{"compound": "AgAl3As2Te2", "space_group": "P-4m2", "method": "DFT (r2SCAN)", "lattice thermal conductivity along a at 300 K by the Boltzmann equation in r2SCAN [W/(m K)]": 3.56, "lattice thermal conductivity along b at 300 K by the Boltzmann equation in r2SCAN [W/(m K)]": 3.56, "lattice thermal conductivity along c at 300 K by the Boltzmann equation in r2SCAN [W/(m K)]": 1.19, "free path beyond which half of the heat is carried at 300 K by the Boltzmann equation in r2SCAN [nm]": 14.7, "mean lattice thermal conductivity with one isotope of each element at 300 K by the Boltzmann equation in r2SCAN [W/(m K)]": 2.79, "share of the heat-carrying phonons' scattering that is by four-phonon collisions at 300 K by the Boltzmann equation in r2SCAN [%]": 23.0}
{"compound": "ordered ZnSe₀.₂₅S₀.₇₅", "space_group": "Pmn2₁", "method": "r2SCAN+rVV10", "lattice thermal conductivity along a at 300 K by the Boltzmann equation in r2SCAN [W/(m K)]": 20.58, "lattice thermal conductivity along b at 300 K by the Boltzmann equation in r2SCAN [W/(m K)]": 19.81, "lattice thermal conductivity along c at 300 K by the Boltzmann equation in r2SCAN [W/(m K)]": 20.15, "free path beyond which half of the heat is carried at 300 K by the Boltzmann equation in r2SCAN [nm]": 257.2, "mean lattice thermal conductivity with one isotope of each element at 300 K by the Boltzmann equation in r2SCAN [W/(m K)]": 21.45, "share of the heat-carrying phonons' scattering that is by four-phonon collisions at 300 K by the Boltzmann equation in r2SCAN [%]": 16.8}
{"compound": "SrLaMnSbO₆", "space_group": "Pc", "method": "DFT (r2SCAN)", "remark": "without scattering by spins", "lattice thermal conductivity along a at 300 K by the Boltzmann equation in r2SCAN [W/(m K)]": 3.42, "lattice thermal conductivity along b at 300 K by the Boltzmann equation in r2SCAN [W/(m K)]": 2.87, "lattice thermal conductivity along c at 300 K by the Boltzmann equation in r2SCAN [W/(m K)]": 3.37, "mean lattice thermal conductivity with one isotope of each element at 300 K by the Boltzmann equation in r2SCAN [W/(m K)]": 3.30, "lattice thermal conductivity in its best direction at 300 K by the Boltzmann equation in r2SCAN [W/(m K)]": 3.71}
{"compound": "ordered Ga₀.₅Al₀.₅N", "space_group": "P3m1", "method": "DFT (r2SCAN)", "lattice thermal conductivity along a at 300 K by the Boltzmann equation in r2SCAN [W/(m K)]": 212.93, "lattice thermal conductivity along b at 300 K by the Boltzmann equation in r2SCAN [W/(m K)]": 212.93, "lattice thermal conductivity along c at 300 K by the Boltzmann equation in r2SCAN [W/(m K)]": 132.81, "free path beyond which half of the heat is carried at 300 K by the Boltzmann equation in r2SCAN [nm]": 527.8, "mean lattice thermal conductivity with one isotope of each element at 300 K by the Boltzmann equation in r2SCAN [W/(m K)]": 199.67, "share of the heat-carrying phonons' scattering that is by four-phonon collisions at 300 K by the Boltzmann equation in r2SCAN [%]": 2.7}
{"compound": "Cu₃In₃SiSe₈", "space_group": "P4̄", "method": "DFT (r2SCAN)", "lattice thermal conductivity along a at 300 K by the Boltzmann equation in r2SCAN [W/(m K)]": 4.09, "lattice thermal conductivity along b at 300 K by the Boltzmann equation in r2SCAN [W/(m K)]": 4.09, "lattice thermal conductivity along c at 300 K by the Boltzmann equation in r2SCAN [W/(m K)]": 4.31, "free path beyond which half of the heat is carried at 300 K by the Boltzmann equation in r2SCAN [nm]": 160.9, "mean lattice thermal conductivity with one isotope of each element at 300 K by the Boltzmann equation in r2SCAN [W/(m K)]": 4.18, "share of the heat-carrying phonons' scattering that is by four-phonon collisions at 300 K by the Boltzmann equation in r2SCAN [%]": 12.3}
{"compound": "KAuSe", "space_group": "Cmcm", "method": "r2SCAN+rVV10", "lattice thermal conductivity along a at 300 K by the Boltzmann equation in r2SCAN [W/(m K)]": 1.57, "lattice thermal conductivity along b at 300 K by the Boltzmann equation in r2SCAN [W/(m K)]": 0.50, "lattice thermal conductivity along c at 300 K by the Boltzmann equation in r2SCAN [W/(m K)]": 0.66, "free path beyond which half of the heat is carried at 300 K by the Boltzmann equation in r2SCAN [nm]": 4.9, "mean lattice thermal conductivity with one isotope of each element at 300 K by the Boltzmann equation in r2SCAN [W/(m K)]": 0.92, "share of the heat-carrying phonons' scattering that is by four-phonon collisions at 300 K by the Boltzmann equation in r2SCAN [%]": 25.7}
{"compound": "BaLaCuTe3", "space_group": "Pnma", "method": "r2SCAN+rVV10", "lattice thermal conductivity along a at 300 K by the Boltzmann equation in r2SCAN [W/(m K)]": 0.93, "lattice thermal conductivity along b at 300 K by the Boltzmann equation in r2SCAN [W/(m K)]": 1.77, "lattice thermal conductivity along c at 300 K by the Boltzmann equation in r2SCAN [W/(m K)]": 0.76, "free path beyond which half of the heat is carried at 300 K by the Boltzmann equation in r2SCAN [nm]": 16.1, "mean lattice thermal conductivity with one isotope of each element at 300 K by the Boltzmann equation in r2SCAN [W/(m K)]": 1.16, "share of the heat-carrying phonons' scattering that is by four-phonon collisions at 300 K by the Boltzmann equation in r2SCAN [%]": 10.6}
{"compound": "LuBiO₂", "space_group": "R3̄m", "method": "DFT (r2SCAN)", "remark": "without scattering by electrons; metallic, and in good metals electrons carry most of the heat; the lattice part leaves out scattering by electrons, so may be too high", "lattice thermal conductivity along a at 300 K by the Boltzmann equation in r2SCAN [W/(m K)]": 7.39, "lattice thermal conductivity along b at 300 K by the Boltzmann equation in r2SCAN [W/(m K)]": 7.39, "lattice thermal conductivity along c at 300 K by the Boltzmann equation in r2SCAN [W/(m K)]": 6.68, "mean lattice thermal conductivity with one isotope of each element at 300 K by the Boltzmann equation in r2SCAN [W/(m K)]": 7.16, "lattice thermal conductivity in its best direction at 300 K by the Boltzmann equation in r2SCAN [W/(m K)]": 7.39}
{"compound": "CoAs2", "space_group": "P21/c", "method": "DFT (r2SCAN)", "lattice thermal conductivity along a at 300 K by the Boltzmann equation in r2SCAN [W/(m K)]": 26.98, "lattice thermal conductivity along b at 300 K by the Boltzmann equation in r2SCAN [W/(m K)]": 31.00, "lattice thermal conductivity along c at 300 K by the Boltzmann equation in r2SCAN [W/(m K)]": 29.42, "free path beyond which half of the heat is carried at 300 K by the Boltzmann equation in r2SCAN [nm]": 67.0, "mean lattice thermal conductivity with one isotope of each element at 300 K by the Boltzmann equation in r2SCAN [W/(m K)]": 27.84, "share of the heat-carrying phonons' scattering that is by four-phonon collisions at 300 K by the Boltzmann equation in r2SCAN [%]": 5.0, "lab value": "thermal conductivity 11.7 W/(m K) (polycrystal, 300 K, total thermal conductivity)"}
{"compound": "CdGa₁₀O₁₆", "space_group": "R3m", "method": "DFT (r2SCAN)", "lattice thermal conductivity along a at 300 K by the Boltzmann equation in r2SCAN [W/(m K)]": 6.23, "lattice thermal conductivity along b at 300 K by the Boltzmann equation in r2SCAN [W/(m K)]": 6.23, "lattice thermal conductivity along c at 300 K by the Boltzmann equation in r2SCAN [W/(m K)]": 8.32, "free path beyond which half of the heat is carried at 300 K by the Boltzmann equation in r2SCAN [nm]": 67.2, "mean lattice thermal conductivity with one isotope of each element at 300 K by the Boltzmann equation in r2SCAN [W/(m K)]": 6.98, "share of the heat-carrying phonons' scattering that is by four-phonon collisions at 300 K by the Boltzmann equation in r2SCAN [%]": 5.7}
{"compound": "3C-silicon carbide", "space_group": "F4̄3m", "method": "DFT (r2SCAN)", "lattice thermal conductivity along a at 300 K by the Boltzmann equation in r2SCAN [W/(m K)]": 491.53, "lattice thermal conductivity along b at 300 K by the Boltzmann equation in r2SCAN [W/(m K)]": 491.53, "lattice thermal conductivity along c at 300 K by the Boltzmann equation in r2SCAN [W/(m K)]": 491.53, "free path beyond which half of the heat is carried at 300 K by the Boltzmann equation in r2SCAN [nm]": 514.3, "mean lattice thermal conductivity with one isotope of each element at 300 K by the Boltzmann equation in r2SCAN [W/(m K)]": 571.80, "share of the heat-carrying phonons' scattering that is by four-phonon collisions at 300 K by the Boltzmann equation in r2SCAN [%]": 1.3, "lab value": "thermal conductivity 4.9 W/(cm K) (β)"}
{"compound": "Rb3Ag3P2", "space_group": "R-3m", "method": "r2SCAN+rVV10", "lattice thermal conductivity along a at 300 K by the Boltzmann equation in r2SCAN [W/(m K)]": 0.92, "lattice thermal conductivity along b at 300 K by the Boltzmann equation in r2SCAN [W/(m K)]": 0.92, "lattice thermal conductivity along c at 300 K by the Boltzmann equation in r2SCAN [W/(m K)]": 0.84, "free path beyond which half of the heat is carried at 300 K by the Boltzmann equation in r2SCAN [nm]": 10.4, "mean lattice thermal conductivity with one isotope of each element at 300 K by the Boltzmann equation in r2SCAN [W/(m K)]": 0.90, "share of the heat-carrying phonons' scattering that is by four-phonon collisions at 300 K by the Boltzmann equation in r2SCAN [%]": 21.8}
{"compound": "Ga₂SiS", "space_group": "I4̄2d", "method": "DFT (r2SCAN)", "lattice thermal conductivity along a at 300 K by the Boltzmann equation in r2SCAN [W/(m K)]": 12.95, "lattice thermal conductivity along b at 300 K by the Boltzmann equation in r2SCAN [W/(m K)]": 12.95, "lattice thermal conductivity along c at 300 K by the Boltzmann equation in r2SCAN [W/(m K)]": 13.41, "free path beyond which half of the heat is carried at 300 K by the Boltzmann equation in r2SCAN [nm]": 180.1, "mean lattice thermal conductivity with one isotope of each element at 300 K by the Boltzmann equation in r2SCAN [W/(m K)]": 13.29, "share of the heat-carrying phonons' scattering that is by four-phonon collisions at 300 K by the Boltzmann equation in r2SCAN [%]": 8.8}
{"compound": "monoclinic Y2O3", "space_group": "C2/m", "method": "DFT (r2SCAN)", "lattice thermal conductivity along a at 300 K by the Boltzmann equation in r2SCAN [W/(m K)]": 4.37, "lattice thermal conductivity along b at 300 K by the Boltzmann equation in r2SCAN [W/(m K)]": 5.38, "lattice thermal conductivity along c at 300 K by the Boltzmann equation in r2SCAN [W/(m K)]": 4.00, "free path beyond which half of the heat is carried at 300 K by the Boltzmann equation in r2SCAN [nm]": 29.7, "mean lattice thermal conductivity with one isotope of each element at 300 K by the Boltzmann equation in r2SCAN [W/(m K)]": 4.60, "share of the heat-carrying phonons' scattering that is by four-phonon collisions at 300 K by the Boltzmann equation in r2SCAN [%]": 11.1, "lab value": "Y2O3 (Ia-3): thermal conductivity 14 W/(m K) (293 K); Y2O3 (cubic, Ia-3): thermal conductivity 14 W/(m K) (polycrystal, 300 K)"}
{"compound": "AgIn₃As₂S₂", "space_group": "P4̄m2", "method": "r2SCAN+rVV10", "lattice thermal conductivity along a at 300 K by the Boltzmann equation in r2SCAN [W/(m K)]": 2.27, "lattice thermal conductivity along b at 300 K by the Boltzmann equation in r2SCAN [W/(m K)]": 2.27, "lattice thermal conductivity along c at 300 K by the Boltzmann equation in r2SCAN [W/(m K)]": 0.59, "free path beyond which half of the heat is carried at 300 K by the Boltzmann equation in r2SCAN [nm]": 11.2, "mean lattice thermal conductivity with one isotope of each element at 300 K by the Boltzmann equation in r2SCAN [W/(m K)]": 1.71, "share of the heat-carrying phonons' scattering that is by four-phonon collisions at 300 K by the Boltzmann equation in r2SCAN [%]": 36.0}
{"compound": "AgCuCdSiTe4", "space_group": "I-4", "method": "r2SCAN+rVV10", "lattice thermal conductivity along a at 300 K by the Boltzmann equation in r2SCAN [W/(m K)]": 2.09, "lattice thermal conductivity along b at 300 K by the Boltzmann equation in r2SCAN [W/(m K)]": 2.09, "lattice thermal conductivity along c at 300 K by the Boltzmann equation in r2SCAN [W/(m K)]": 1.77, "free path beyond which half of the heat is carried at 300 K by the Boltzmann equation in r2SCAN [nm]": 88.2, "mean lattice thermal conductivity with one isotope of each element at 300 K by the Boltzmann equation in r2SCAN [W/(m K)]": 2.01, "share of the heat-carrying phonons' scattering that is by four-phonon collisions at 300 K by the Boltzmann equation in r2SCAN [%]": 20.5}
{"compound": "CuMgInTe₃", "space_group": "Cm", "method": "DFT (r2SCAN)", "lattice thermal conductivity along a at 300 K by the Boltzmann equation in r2SCAN [W/(m K)]": 5.59, "lattice thermal conductivity along b at 300 K by the Boltzmann equation in r2SCAN [W/(m K)]": 7.35, "lattice thermal conductivity along c at 300 K by the Boltzmann equation in r2SCAN [W/(m K)]": 5.38, "free path beyond which half of the heat is carried at 300 K by the Boltzmann equation in r2SCAN [nm]": 111.1, "mean lattice thermal conductivity with one isotope of each element at 300 K by the Boltzmann equation in r2SCAN [W/(m K)]": 6.27, "share of the heat-carrying phonons' scattering that is by four-phonon collisions at 300 K by the Boltzmann equation in r2SCAN [%]": 18.2}
{"compound": "Li₃NbS₄", "space_group": "P4̄3m", "method": "DFT (r2SCAN)", "lattice thermal conductivity along a at 300 K by the Boltzmann equation in r2SCAN [W/(m K)]": 2.21, "lattice thermal conductivity along b at 300 K by the Boltzmann equation in r2SCAN [W/(m K)]": 2.21, "lattice thermal conductivity along c at 300 K by the Boltzmann equation in r2SCAN [W/(m K)]": 2.21, "free path beyond which half of the heat is carried at 300 K by the Boltzmann equation in r2SCAN [nm]": 30.2, "mean lattice thermal conductivity with one isotope of each element at 300 K by the Boltzmann equation in r2SCAN [W/(m K)]": 2.22, "share of the heat-carrying phonons' scattering that is by four-phonon collisions at 300 K by the Boltzmann equation in r2SCAN [%]": 35.9}
{"compound": "SrO₃", "space_group": "Aea2", "method": "DFT (r2SCAN)", "lattice thermal conductivity along a at 300 K by the Boltzmann equation in r2SCAN [W/(m K)]": 2.54, "lattice thermal conductivity along b at 300 K by the Boltzmann equation in r2SCAN [W/(m K)]": 2.60, "lattice thermal conductivity along c at 300 K by the Boltzmann equation in r2SCAN [W/(m K)]": 2.26, "free path beyond which half of the heat is carried at 300 K by the Boltzmann equation in r2SCAN [nm]": 9.0, "mean lattice thermal conductivity with one isotope of each element at 300 K by the Boltzmann equation in r2SCAN [W/(m K)]": 2.47, "share of the heat-carrying phonons' scattering that is by four-phonon collisions at 300 K by the Boltzmann equation in r2SCAN [%]": 32.4}
{"compound": "Zn3Ga2Se6", "space_group": "R3", "method": "DFT (r2SCAN)", "lattice thermal conductivity along a at 300 K by the Boltzmann equation in r2SCAN [W/(m K)]": 5.74, "lattice thermal conductivity along b at 300 K by the Boltzmann equation in r2SCAN [W/(m K)]": 5.74, "lattice thermal conductivity along c at 300 K by the Boltzmann equation in r2SCAN [W/(m K)]": 6.78, "free path beyond which half of the heat is carried at 300 K by the Boltzmann equation in r2SCAN [nm]": 128.6, "mean lattice thermal conductivity with one isotope of each element at 300 K by the Boltzmann equation in r2SCAN [W/(m K)]": 6.19, "share of the heat-carrying phonons' scattering that is by four-phonon collisions at 300 K by the Boltzmann equation in r2SCAN [%]": 7.7}
{"compound": "aluminum monoselenide", "space_group": "P6₃/mmc", "method": "r2SCAN+rVV10", "lattice thermal conductivity along a at 300 K by the Boltzmann equation in r2SCAN [W/(m K)]": 33.66, "lattice thermal conductivity along b at 300 K by the Boltzmann equation in r2SCAN [W/(m K)]": 33.66, "lattice thermal conductivity along c at 300 K by the Boltzmann equation in r2SCAN [W/(m K)]": 1.83, "free path beyond which half of the heat is carried at 300 K by the Boltzmann equation in r2SCAN [nm]": 96.8, "mean lattice thermal conductivity with one isotope of each element at 300 K by the Boltzmann equation in r2SCAN [W/(m K)]": 26.16, "share of the heat-carrying phonons' scattering that is by four-phonon collisions at 300 K by the Boltzmann equation in r2SCAN [%]": 10.6}
{"compound": "K₂ZnS₂", "space_group": "Ibam", "method": "DFT (r2SCAN)", "lattice thermal conductivity along a at 300 K by the Boltzmann equation in r2SCAN [W/(m K)]": 1.60, "lattice thermal conductivity along b at 300 K by the Boltzmann equation in r2SCAN [W/(m K)]": 1.21, "lattice thermal conductivity along c at 300 K by the Boltzmann equation in r2SCAN [W/(m K)]": 2.33, "free path beyond which half of the heat is carried at 300 K by the Boltzmann equation in r2SCAN [nm]": 15.4, "mean lattice thermal conductivity with one isotope of each element at 300 K by the Boltzmann equation in r2SCAN [W/(m K)]": 1.72, "share of the heat-carrying phonons' scattering that is by four-phonon collisions at 300 K by the Boltzmann equation in r2SCAN [%]": 10.8}
{"compound": "BiInO3", "space_group": "Pna21", "method": "DFT (r2SCAN)", "lattice thermal conductivity along a at 300 K by the Boltzmann equation in r2SCAN [W/(m K)]": 3.35, "lattice thermal conductivity along b at 300 K by the Boltzmann equation in r2SCAN [W/(m K)]": 2.98, "lattice thermal conductivity along c at 300 K by the Boltzmann equation in r2SCAN [W/(m K)]": 2.82, "free path beyond which half of the heat is carried at 300 K by the Boltzmann equation in r2SCAN [nm]": 47.7, "mean lattice thermal conductivity with one isotope of each element at 300 K by the Boltzmann equation in r2SCAN [W/(m K)]": 3.05, "share of the heat-carrying phonons' scattering that is by four-phonon collisions at 300 K by the Boltzmann equation in r2SCAN [%]": 12.0}
{"compound": "KGaSb₄", "space_group": "Pnma", "method": "r2SCAN+rVV10", "lattice thermal conductivity along a at 300 K by the Boltzmann equation in r2SCAN [W/(m K)]": 0.79, "lattice thermal conductivity along b at 300 K by the Boltzmann equation in r2SCAN [W/(m K)]": 3.37, "lattice thermal conductivity along c at 300 K by the Boltzmann equation in r2SCAN [W/(m K)]": 0.73, "free path beyond which half of the heat is carried at 300 K by the Boltzmann equation in r2SCAN [nm]": 17.9, "mean lattice thermal conductivity with one isotope of each element at 300 K by the Boltzmann equation in r2SCAN [W/(m K)]": 1.65, "share of the heat-carrying phonons' scattering that is by four-phonon collisions at 300 K by the Boltzmann equation in r2SCAN [%]": 13.0}
{"compound": "BaSeF", "space_group": "C2/m", "method": "DFT (r2SCAN)", "lattice thermal conductivity along a at 300 K by the Boltzmann equation in r2SCAN [W/(m K)]": 2.37, "lattice thermal conductivity along b at 300 K by the Boltzmann equation in r2SCAN [W/(m K)]": 2.60, "lattice thermal conductivity along c at 300 K by the Boltzmann equation in r2SCAN [W/(m K)]": 1.68, "free path beyond which half of the heat is carried at 300 K by the Boltzmann equation in r2SCAN [nm]": 12.4, "mean lattice thermal conductivity with one isotope of each element at 300 K by the Boltzmann equation in r2SCAN [W/(m K)]": 2.21, "share of the heat-carrying phonons' scattering that is by four-phonon collisions at 300 K by the Boltzmann equation in r2SCAN [%]": 11.4}
{"compound": "CdZn₂O₃", "space_group": "Cc", "method": "DFT (r2SCAN)", "lattice thermal conductivity along a at 300 K by the Boltzmann equation in r2SCAN [W/(m K)]": 10.89, "lattice thermal conductivity along b at 300 K by the Boltzmann equation in r2SCAN [W/(m K)]": 9.17, "lattice thermal conductivity along c at 300 K by the Boltzmann equation in r2SCAN [W/(m K)]": 10.58, "free path beyond which half of the heat is carried at 300 K by the Boltzmann equation in r2SCAN [nm]": 59.1, "mean lattice thermal conductivity with one isotope of each element at 300 K by the Boltzmann equation in r2SCAN [W/(m K)]": 10.57, "share of the heat-carrying phonons' scattering that is by four-phonon collisions at 300 K by the Boltzmann equation in r2SCAN [%]": 11.4}
{"compound": "Sr₂MnS₃", "space_group": "Pnma", "method": "r2SCAN+rVV10", "remark": "without scattering by spins", "lattice thermal conductivity along a at 300 K by the Boltzmann equation in r2SCAN [W/(m K)]": 2.33, "lattice thermal conductivity along b at 300 K by the Boltzmann equation in r2SCAN [W/(m K)]": 3.49, "lattice thermal conductivity along c at 300 K by the Boltzmann equation in r2SCAN [W/(m K)]": 1.68, "mean lattice thermal conductivity with one isotope of each element at 300 K by the Boltzmann equation in r2SCAN [W/(m K)]": 2.51, "lattice thermal conductivity in its best direction at 300 K by the Boltzmann equation in r2SCAN [W/(m K)]": 3.49}
{"compound": "AgAl₅S₈", "space_group": "F4̄3m", "method": "r2SCAN+rVV10", "lattice thermal conductivity along a at 300 K by the Boltzmann equation in r2SCAN [W/(m K)]": 3.44, "lattice thermal conductivity along b at 300 K by the Boltzmann equation in r2SCAN [W/(m K)]": 3.44, "lattice thermal conductivity along c at 300 K by the Boltzmann equation in r2SCAN [W/(m K)]": 3.44, "free path beyond which half of the heat is carried at 300 K by the Boltzmann equation in r2SCAN [nm]": 23.4, "mean lattice thermal conductivity with one isotope of each element at 300 K by the Boltzmann equation in r2SCAN [W/(m K)]": 3.46, "share of the heat-carrying phonons' scattering that is by four-phonon collisions at 300 K by the Boltzmann equation in r2SCAN [%]": 6.0}
{"compound": "Li₂HgSiTe₄", "space_group": "I4̄2m", "method": "r2SCAN+rVV10", "lattice thermal conductivity along a at 300 K by the Boltzmann equation in r2SCAN [W/(m K)]": 1.60, "lattice thermal conductivity along b at 300 K by the Boltzmann equation in r2SCAN [W/(m K)]": 1.60, "lattice thermal conductivity along c at 300 K by the Boltzmann equation in r2SCAN [W/(m K)]": 1.08, "free path beyond which half of the heat is carried at 300 K by the Boltzmann equation in r2SCAN [nm]": 12.7, "mean lattice thermal conductivity with one isotope of each element at 300 K by the Boltzmann equation in r2SCAN [W/(m K)]": 1.45, "share of the heat-carrying phonons' scattering that is by four-phonon collisions at 300 K by the Boltzmann equation in r2SCAN [%]": 24.8}
{"compound": "BaSr2O3", "space_group": "P-3m1", "method": "DFT (r2SCAN)", "lattice thermal conductivity along a at 300 K by the Boltzmann equation in r2SCAN [W/(m K)]": 4.24, "lattice thermal conductivity along b at 300 K by the Boltzmann equation in r2SCAN [W/(m K)]": 4.24, "lattice thermal conductivity along c at 300 K by the Boltzmann equation in r2SCAN [W/(m K)]": 4.16, "free path beyond which half of the heat is carried at 300 K by the Boltzmann equation in r2SCAN [nm]": 19.4, "mean lattice thermal conductivity with one isotope of each element at 300 K by the Boltzmann equation in r2SCAN [W/(m K)]": 4.22, "share of the heat-carrying phonons' scattering that is by four-phonon collisions at 300 K by the Boltzmann equation in r2SCAN [%]": 10.5}
{"compound": "ZnBeTe₂", "space_group": "P4̄m2", "method": "DFT (r2SCAN)", "lattice thermal conductivity along a at 300 K by the Boltzmann equation in r2SCAN [W/(m K)]": 21.32, "lattice thermal conductivity along b at 300 K by the Boltzmann equation in r2SCAN [W/(m K)]": 21.32, "lattice thermal conductivity along c at 300 K by the Boltzmann equation in r2SCAN [W/(m K)]": 17.69, "free path beyond which half of the heat is carried at 300 K by the Boltzmann equation in r2SCAN [nm]": 110.4, "mean lattice thermal conductivity with one isotope of each element at 300 K by the Boltzmann equation in r2SCAN [W/(m K)]": 22.05, "share of the heat-carrying phonons' scattering that is by four-phonon collisions at 300 K by the Boltzmann equation in r2SCAN [%]": 10.9}
{"compound": "ordered Ge₀.₅Si₀.₅O₂", "space_group": "I4̄", "method": "DFT (r2SCAN)", "lattice thermal conductivity along a at 300 K by the Boltzmann equation in r2SCAN [W/(m K)]": 13.50, "lattice thermal conductivity along b at 300 K by the Boltzmann equation in r2SCAN [W/(m K)]": 13.50, "lattice thermal conductivity along c at 300 K by the Boltzmann equation in r2SCAN [W/(m K)]": 8.98, "free path beyond which half of the heat is carried at 300 K by the Boltzmann equation in r2SCAN [nm]": 20.8, "mean lattice thermal conductivity with one isotope of each element at 300 K by the Boltzmann equation in r2SCAN [W/(m K)]": 12.10, "share of the heat-carrying phonons' scattering that is by four-phonon collisions at 300 K by the Boltzmann equation in r2SCAN [%]": 39.0}